Formula; Space group; Case; Functional; Result; measured
ordered ZnS₀.₅Se₀.₅; P3m1, no. 156; -1.5% strain applied along the [112̄0] axis; DFT-r2SCAN; mean atomic volume 21.0 A^3/atom; -
BiAuSe₂; P3m1, no. 156; -; DFT-PBEsol; calculated energy band gap 0.00 eV; -
ordered Cs₀.₂₅Rb₀.₇₅Au; P4/mmm, no. 123; ordered P4/mmm structure with 33% unlike-atom pairs; PET-OMAD-S (machine-learned potential); total energy with respect to the Im3̄m-ordered phase -1.299 meV per atom; -
CdI2-type hafnium diselenide; -; -1% strain applied along the [112̄0] axis; PBEsol0; calculated direct gap Eg,dir 2.756 eV; unstrained HfSe2 (1T, P-3m1): smallest direct gap = 2.02 eV (reflectivity)
Al₂In₃BN₆; P31m, no. 157; uniaxially strained by +1% along [0001], zero transverse strain; DFT-PBE; calculated direct gap Eg,dir 0.687 eV; -
wurtzite aluminium phosphide; -; -; DFT-PBE; mean atomic volume 20.9 A^3/atom; -
AlB₃N₂P₂; Pmm2, no. 25; -; r²SCAN+rVV10; calculated direct gap Eg,dir 1.413 eV; -
ordered InTe₀.₅S₀.₅; R3̄m, no. 166; -; DFT-r2SCAN; formation energy from the elements -0.43 eV/atom; -
Si₄C; Cm, no. 8; -; r²SCAN+D3(BJ); DOS near EF (about ±0.2 eV) 0.087 states/eV per atom; -
Nb₂Li₁₆N₈O; R3̄, no. 148; +1.5% isotropic strain within the (112̄0) plane; HSE06@PBE; calculated energy band gap 4.54 eV; -
Zn₅Fe₂Li₆; I4̄3m, no. 217; -; DFT-PBE; net magnetic moment μ 0.32 Bohr magnetons per atom; -
Al2GeSiO7; Cm; -; DFT-PBEsol; formation energy from the elements -2.56 eV/atom; -
NbYBe₂Si₂; P3̄m1, no. 164; -; MACE-MPA-0 (machine-learned potential); elastic stiffness c44 135.4 GPa; -
Ga2SeS; R3m; at 6 GPa; HSE06@PBE; calculated energy band gap 1.48 eV; -
WMoS2Se2; -; sheet, +0.8% uniaxial strain along a shortest lattice vector; DFT-HSE06; calculated energy band gap 1.97 eV; -
CuCl; Fm-3m; -; GW (G0W0 from LDA); calculated direct gap Eg,dir 3.162 eV; CuCl (F-43m): band gap = 3.4 eV
Al₂GaPAs₂; P3m1, no. 156; uniaxially strained by +1% along [0001], zero transverse strain; SevenNet-l3i5 (machine-learned potential); "strain-induced change in total energy 0.891 meV per atom; axial stress under uniaxial loading (tensile positive) 1.258 GPa"; -
Hg₃SeTe₂; Imm2, no. 44; -; TPSS; formation energy from the elements -0.14 eV/atom; -
hexagonal lanthana; -; +2% isotropic strain within the (0001) plane; DFT-PBE; "a 4.016 Å; cell parameter along the c axis 6.033 Å; density 6.419 g/cc; average nearest-neighbor distance 2.474 Å; distance from oxygen to the closest atom in its first coordination shell 2.404 Å; distance from oxygen to the furthest atom in its first coordination sphere 2.756 Å"; "unstrained La2O3 (P-3m1): density = 6.58 g/cm³; unstrained La2O3 (hexagonal, P-3m1): a = 3.938, c = 6.136 Å (precipitate in Ti alloy)"
vacancy-ordered double perovskite Rb2SnCl6; Fm-3m; -3% uniaxial strain along [110]; DFT-HSE06; calculated energy band gap 3.73 eV; unstrained Rb2SnCl6 (Fm-3m): optical gap = 4.42 eV (powder, diffuse reflectance)
Bi₄Mn₂AlCa; Pmm2, no. 25; -; DFT (LDA); maximum site-projected spin moment 3.007 μ_B; -
TiNb; Cmmm; -; DFT-PBE; formation energy from the elements 0.04 eV/atom; -
ordered ZnSn₀.₅Si₀.₅O₃; R3, no. 146; -; DFT-PBE; mean atomic volume 10.6 A^3/atom; -
ordered Ge₀.₅Si₂.₅N₄; I4̄, no. 82; +0.8% isotropic strain within the (001) plane; HSE06@PBE; calculated direct gap Eg,dir 5.334 eV; -